First-principles data

We ran HSE06@PBE on Ba2YInTe5 (space group Cmc21) and found that its computed energy band gap is 1.3 eV. When it is measured, the band gap is 1.36 eV (powder, diffuse reflectance).
When Ba2LaRuO6 (space group R-3) (at 5 GPa) is calculated with PBE, the computed energy band gap is 0.3 eV.
When Hg2Zn2S3Se (space group P3m1) (+2.4% biaxial strain in the (11-20) plane, other dimensions held) is calculated with PW91, the computed energy band gap is 0.0 eV.
We ran PBE on Au2CuGe3 (space group P-3m1) (+1.5% biaxial strain in the (0001) plane, other dimensions held) and found that its computed energy band gap is 0.0 eV.